DFT results

Task: estimate the BEEF-vdW result for Ni2TaAl (Fm-3m).
Answer: volume 13.5 Å³/atom

Task: estimate the r2SCAN+U+rVV10 result for CdI2-type TiCl2 (remark: it relaxed far from the starting structure).
Answer: spin moment of Ti 1.54 μB

Q: What does revTPSS give for L21 GaHfPd2?
A: The lattice constant a is 6.338 Å.

In experiments on NaCl (Fm-3m), the C44 is 12.65 GPa (NaCl type, single crystal) and the C66 is 12.8 GPa (single crystal).
Q: What does LAK give for rock-salt NaCl?
A: The elastic constant C33 is 70.2 GPa, the elastic constant C44 is 14.1 GPa and the elastic constant C66 is 14.1 GPa.

Task: estimate the evGW0 result for K3B6O10Cl (#160) (using the r²SCAN-relaxed structure).
Answer: theoretical band gap 9.32 eV

In experiments on KClO3 (P21/m), the volume is 17.05 Å³/atom (diffraction).
Task: estimate the MACE-MPA-0 (a learned potential that was trained on PBE), at its own relaxed structure and not DFT's result for monoclinic KClO3.
Answer: volume 19.1 Å³/atom

Measurements on K2Cd(CN)4 (Fd-3m) find a volume of 24.06 Å³/atom (diffraction).
Q: What does LAK give for K2Cd(CN)4 (Fd-3m)?
A: The volume is 23.8 Å³/atom.

When SnGa4Ba4Se12 (P-421c) is measured, the band gap is 2.16 eV (tetragonal).
Q: What does HISS give for SnGa4Ba4Se12 (#114) (cell and ions relaxed in r2SCAN+rVV10)?
A: The theoretical least direct gap is 2.82 eV.